Computed values

* W-Mo compound WMo6 (R-3, no. 148), (11-20) slab, 11.7 Å film: DFT-PBE density of states within about 0.2 eV of the Fermi level 0.717 states/eV per atom
* (001)-oriented B31 NiSi surface, 8.4 Å film: DFT-PBE density of states within about 0.2 eV of the Fermi level 0.504 states/eV per atom
* 1T-TaS2 (P-3m1), sheet, 4 layers: SCAN density of states within about 0.2 eV of the Fermi level 0.513 states/eV per atom
* Ru-Al compound RuAl, (110)-oriented film, about 11 Å thick: r²SCAN+SOC density of states within about 0.2 eV of the Fermi level 0.944 states/eV per atom
* CdI2-type CoO2, atomically thin sheet, 2 layers: r²SCAN+D3(BJ) density of states within about 0.2 eV of the Fermi level 0.653 states/eV per atom, spin polarisation near the Fermi level -98.72 %, largest spin moment on one atom 0.720 μB
* Ru-Ir compound RuIr (R-3m, no. 166): DFT (LDA) density of states within about 0.2 eV of the Fermi level 0.884 states/eV per atom, mean Fermi velocity 7.103 10⁵ m/s
* Cu3Pt (Pm-3m): DFT-PBE density of states within about 0.2 eV of the Fermi level 0.437 states/eV per atom
* (001)-oriented Ru surface (Fm-3m, no. 225), 9.4 Å film: DFT (LDA) density of states within about 0.2 eV of the Fermi level 1.470 states/eV per atom
* (11-20)-oriented Ru3LaSiSb surface (P-6m2, no. 187), 8.6 Å film: DFT-PBE density of states within about 0.2 eV of the Fermi level 1.068 states/eV per atom
* B19 TiPt (Pmma), (100) surface, 11.6 Å film: DFT-r2SCAN density of states within about 0.2 eV of the Fermi level 1.021 states/eV per atom
* Ni2In3 (P-3m1), (0001) surface, 21.1 Å film: WC density of states within about 0.2 eV of the Fermi level 0.331 states/eV per atom
* Co-Ni compound Co2Ni (P-3m1, no. 164), (0001) slab, 18.0 Å film: DFT-r2SCAN density of states within about 0.2 eV of the Fermi level 0.978 states/eV per atom, spin polarisation near the Fermi level -72.48 %, largest spin moment on one atom 1.948 μB
* (110)-oriented Au surface (Im-3m, no. 229), 11.5 Å film: DFT-PBEsol density of states within about 0.2 eV of the Fermi level 0.306 states/eV per atom
* L12 AuCu3 (Pm-3m), (111) surface, 4.3 Å film: DFT-PBE density of states within about 0.2 eV of the Fermi level 0.310 states/eV per atom
* Ni: PW91 density of states within about 0.2 eV of the Fermi level 1.740 states/eV per atom, mean Fermi velocity 2.696 10⁵ m/s, spin polarisation near the Fermi level -79.91 %, largest spin moment on one atom 0.606 μB; vs experimental value: ordered moment 0.62 μB (for Ni, neutron scattering)
* Au-Ga compound AuGa, (001)-oriented film, about 13 Å thick, with Al for the outermost Ga: RPBE density of states within about 0.2 eV of the Fermi level 0.344 states/eV per atom